DFT results

A substitutional Te impurity at the Cu site in 2H-AlCuO2 [P63/mmc] (1/8 substitution) was studied in DD-RSH-CAM, where its computed widest gap in the density of states around E_F equals 0.580 eV, its computed E_LUMO − E_HOMO equals 0.000 eV, its net spin magnetization integrated over the cell equals 1 μB and its highest spin moment of any atom equals 0.261 μB.

Within HSE06, a neutral Ga antisite on the Cu site in 2H-GaCuO2 [P63/mmc] (32-atom supercell) is found to have a computed widest gap in the density of states around E_F of 1.455 eV and a computed E_LUMO − E_HOMO of 1.455 eV. In experiments on undoped GaCuO2 (phase not stated), the optical gap is 3.6 eV (direct absorption edge, at F and L points).

Within HSE06, AlPtMnTi [F-43m] is found to have a computed widest gap in the density of states around E_F of 1.114 eV and a computed E_LUMO − E_HOMO of 1.114 eV.

Co substituting for Mn in Rb2NaMnF6 [I4/mmm] (1 in 4) was studied in PBEsol (remark: doubtful: the moment doesn't fit the electron count, so bands are partly filled on this k-mesh), where its computed widest gap in the density of states around E_F equals 0.821 eV and its computed E_LUMO − E_HOMO equals 0.000 eV.

Within RS-DDH, a substitutional S impurity at the O site (next to 3 Ni) in ZnNi3O7 [R-3] (1/28 substitution) is found to have a computed widest gap in the density of states around E_F of 2.061 eV and a computed E_LUMO − E_HOMO of 2.061 eV.

Within HSE06, a substitutional Cd impurity at the Zn site in Zn3MgS4 [P-43m] (1/12 substitution) is found to have a computed widest gap in the density of states around E_F of 3.410 eV and a computed E_LUMO − E_HOMO of 3.410 eV. As measured, Zn0.75Mg0.25S (alloy, P63mc) has a band gap of 3.95 eV (film, 300 K, optical transmission).

Within HSE06, a neutral Zn antisite on the Mg site (site 2 of 2) in ZnMgO2 [Cmmm] (24-atom supercell) is found to have a computed widest gap in the density of states around E_F of 3.486 eV and a computed E_LUMO − E_HOMO of 3.486 eV. In experiments on Mg0.5Zn0.5O (alloy), the band gap is 4.5 eV (film, metastable solid solution).

A neutral vacancy on the Cd sublattice (site 2 of 4) in HgCd2S3 [Cm] (36-atom supercell) was studied in PBEsol, where its computed widest gap in the density of states around E_F equals 0.660 eV and its computed E_LUMO − E_HOMO equals 0.000 eV.

HgCd2Mg3Te6 [Cm] was studied in GW (G₀W₀@r²SCAN), where its computed widest gap in the density of states around E_F equals 1.907 eV and its computed E_LUMO − E_HOMO equals 1.907 eV.

A substitutional Se impurity at the Sb site in Al5GaAs5Sb [P3m1] (1/4 substitution) was studied in LDA, where its computed widest gap in the density of states around E_F equals 0.505 eV and its computed E_LUMO − E_HOMO equals 0.000 eV.

A substitutional Co impurity at the P site in chalcopyrite-type CuPN2 (1/8 substitution) was studied in HSE06, where its computed widest gap in the density of states around E_F equals 2.170 eV and its computed E_LUMO − E_HOMO equals 0.956 eV.

Within HISS, MgCu2SiS4 [Pmn21] is found to have a computed widest gap in the density of states around E_F of 3.745 eV and a computed E_LUMO − E_HOMO of 3.745 eV. As measured, MgCu2SiS4 (Pmn21) has a band gap of 3.2 eV (orthorhombic).

A neutral vacancy on the P sublattice in SrLiP [P63/mmc] (24-atom supercell) was studied in SOGGA (remark: doubtful: the moment doesn't fit the electron count, so bands are partly filled on this k-mesh), where its computed widest gap in the density of states around E_F equals 0.774 eV and its computed E_LUMO − E_HOMO equals 0.000 eV.

A substitutional Cu impurity at the Zn site (site 1 of 2) in V2Zn3O8 [Cmce] (1/6 substitution) was studied in HSE06, where its computed widest gap in the density of states around E_F equals 3.578 eV, its computed E_LUMO − E_HOMO equals 3.578 eV, its net spin magnetization integrated over the cell equals 1 μB and its highest spin moment of any atom equals 0.769 μB. In the lab, undoped V2Zn3O8 (Cmce) shows a band gap of 2.96 eV (powder, UV-vis absorption edge with integrating sphere).

Sc2InAl2N5 [Imm2] was studied in TASK, where its computed widest gap in the density of states around E_F equals 2.253 eV and its computed E_LUMO − E_HOMO equals 2.253 eV.

Within HSE06, Ga substituting for Ti in Ruddlesden–Popper Sr3Ti2O7 [I4/mmm] (1 in 8) is found to have a computed widest gap in the density of states around E_F of 3.034 eV, a computed E_LUMO − E_HOMO of 0.000 eV and a highest spin moment of any atom of 0.135 μB. In the lab, undoped Sr3Ti2O7 (I4/mmm) shows a band gap of 3.44 eV (powder, 295 K, diffuse reflectance).